DFT results

With r²SCAN+D3(BJ), we obtain for TaSe<sub>2</sub> (tantalum diselenide) [#166] (+1% biaxial strain in the (0001) plane) a strain normal to the (0001) plane of -0.412 %. With HSE06+D3(BJ), we obtain for ZnAl<sub>2</sub>S<sub>4</sub> (zinc thioaluminate) [#166] a volume of 19 Å³ per atom. In the lab, ZnAl2S4 (Fd-3m) shows a volume of 17.88 Å³/atom (diffraction). Calculations on BaZn<sub>2</sub>SiSn [#107] with r²SCAN yield a calculated band gap of 0.0 eV. With HSE06, we obtain for Ra2LaBiO6 [R-3] a calculated smallest direct gap of 3.706 eV. With rVV10, we obtain for Mg<sub>2</sub>ZrRh<sub>4</sub>In [#123] a volume of 17 Å³ per atom. With optB86b-vdW, we obtain for Li<sub>2</sub>NaTa<sub>3</sub>O<sub>9</sub> [#164] a calculated smallest direct gap of 2.453 eV. Calculations on Y<sub>2</sub>SiGeO<sub>7</sub> [#11] with PBEsol yield a hole mass (harmonic mean over directions) of 3.253 m_e, a shear modulus (Hill average) of 54.25 GPa, a Young's modulus (Hill average) of 138.8 GPa, a highest zone-centre vibration of the computed cell of 978.3 cm⁻¹, an energy of mixing from Y2Si2O7 and Y2Ge2O7 in the P21/m structure of 0.174 meV/atom and a Poisson's ratio (Hill average) of 0.280. With r²SCAN0, we obtain for Ga<sub>2</sub>AlP<sub>2</sub>Bi [#119] a calculated smallest direct gap of 1.391 eV. Calculations on CdZnSi<sub>2</sub>Sb<sub>4</sub> [#82] with AM05 yield a mean electron mass of 0.03 electron masses. Calculations on RhAl<sub>3</sub> [#63] with WC (remark: doubtful: it includes the strain energy of another functional's geometry) yield an energy relative to the P63/mmc structure of -3.66 meV/atom. With r²SCAN, we obtain for Ge<sub>3</sub>N<sub>4</sub> (germanium nitride) [#159] (+1.2% biaxial strain in the (11-20) plane) (remark: without LO-TO splitting) a top optical phonon of 883 cm⁻¹. Experimentally, unstrained Ge3N4 (Fd-3m) has a highest zone-centre phonon of 854 cm⁻¹ (polycrystal, Raman). Calculations on PdPt2Bi2 [R-3m] with PET-OMat-S (machine-learned potential) yield a bulk modulus of 108 GPa. With PBEsol, we obtain for YTlSe<sub>2</sub> [#194] (+2% biaxial strain in the (0001) plane, other dimensions held) a lowest optical phonon at the zone centre (negative if imaginary) of 32.67 cm⁻¹, a mean electronic relative permittivity of 8.283, a long-wavelength refractive index (mean over directions) of 2.878 and a birefringence (extraordinary less ordinary index) of 0.128. Calculations on HfZrSnC [#186] with PBEsol (remark: without LO-TO splitting) yield a top optical phonon of 586 cm⁻¹. With r²SCAN, we obtain for InTaO<sub>4</sub> (indium tantalate) [#65] (+3% shear strain between [010] and [100]) (remark: without LO-TO splitting) a top optical phonon of 811 cm⁻¹. Experiment gives unstrained InTaO4 (P2/c) a highest zone-centre phonon of 829 cm⁻¹ (powder, Raman scattering). Calculations on CaGeBr<sub>4</sub> [#12] with RS-DDH yield a calculated smallest direct gap of 4.271 eV.